DFT results

[r²SCAN] SiGe2N4 (P21/m): volume = 11.7 Å3/atom
[HSE] Mo₂Nb₂Ti₃ (C2/m): volume = 16.6 Å3/atom
[GGA-PBEsol] potassium tantalate (KTaO₃) (Pm-3m), optimized from Pm-3m input geometry: volume = 12.7 Å3/atom; vs experiment: volume 12.69 Å³/atom (298 K, diffraction)
[HSE] InPbBi (Cm): volume = 30.8 Å3/atom
[GGA-PBEsol] Al₂PtZn₂IrMn₂ (P-4m2): volume = 13.7 Å3/atom
[HSE] Al₄CuAg₂ (R3m), -3% equibiaxial strain in (0001): volume = 15.3 Å3/atom
[GGA-PBEsol] Ga₃InCo₄La₂ (P-4m2): volume = 17.3 Å3/atom
[GGA-PBEsol] Cd3Zn2Se5 (I-4m2): volume = 25.8 Å3/atom
[LDA] L12 Pd₃Ti, -3% equibiaxial strain in (111): volume = 13.5 Å3/atom; vs experiment: unstrained Pd3Ti (Pm-3m): volume 13.94 Å³/atom (diffraction)
[LDA] chalcopyrite AgAlS2 (I-42d): volume = 20.1 Å3/atom; vs experiment: volume 20.80 Å³/atom (diffraction)
[MACE-MPA-0 (machine-learned potential)] PdIr₄Nb₅ (P4/mmm): volume = 16.3 Å3/atom
[GGA-PBEsol] HgMg₅S₄Se₂ (P3m1), -1.5% equibiaxial strain in (11-20): volume = 23.9 Å3/atom
[r²SCAN] Zn3Se2S (Pm): volume = 21.6 Å3/atom
[WC] yttrium phosphide (YP) (Cmcm): volume = 21.1 Å3/atom; vs experiment: YP (Fm-3m): volume 22.69 Å³/atom (diffraction)
[MACE-MPA-0 (machine-learned potential)] CsTiI3 (P63/mmc): volume = 41.4 Å3/atom
[GGA-PBEsol] LaAgN (P4/nmm): volume = 22.2 Å3/atom
[GGA-PBEsol] ZrHf₂Pb₂O₈ (C2/m): volume = 15.5 Å3/atom
[r²SCAN] GaNb₃N (Cmcm), -1.6% equibiaxial strain in (001): volume = 14.2 Å3/atom
[LDA] Al₂W₃Ti₃C₄ (P3m1), -0.8% uniaxial deformation along [0001]: volume = 11.8 Å3/atom
[rev-vdW-DF2] PtTiS₄ (P-3m1): volume = 18.9 Å3/atom
[HSE] TiKTe₂ (R3m): volume = 31.0 Å3/atom
[rVV10] C₇H₃ClN₂O₂ (P-1): volume = 12.1 Å3/atom; vs experiment: volume 12.91 Å³/atom (294 K, diffraction)
[PET-OMAD-S (machine-learned potential)] PtPd2Tl (P4/mmm), +1.6% biaxial strain in the (001) plane: volume = 16.3 Å3/atom
[GGA-PBEsol] RuNaS₃ (R-3): volume = 20.3 Å3/atom
[HSE] scandium dioxide (ScO₂) (Fm-3m): volume = 10.7 Å3/atom
[EAM (force field)] Co5Pd (P4/mmm), +1.5% biaxial strain in the (110) plane: volume = 12.0 Å3/atom
[rVV10] C₇H₁₀N₂O₂ (P-1) (remark: doubtful: two programs disagree under rVV10): volume = 8.2 Å3/atom; vs experiment: volume 8.66 Å³/atom (150 K, diffraction)
[EAM (force field)] CuPd₂Pt₃ (P-3m1), at 6 GPa: volume = 13.8 Å3/atom
[GGA-PBEsol] MoGeO4 (Pmmm) (remark: doubtful): volume = 10.3 Å3/atom
[GGA-PBEsol] PbSbAsO₆ (P312): volume = 13.7 Å3/atom
[SevenNet-0 (machine-learned potential)] Sr2HfSnS6 (P4mm): volume = 27.1 Å3/atom
[PET-OMAD-S (machine-learned potential)] In2B2PAs3 (Cm), -0.75% biaxial strain in the (010) plane: volume = 19.2 Å3/atom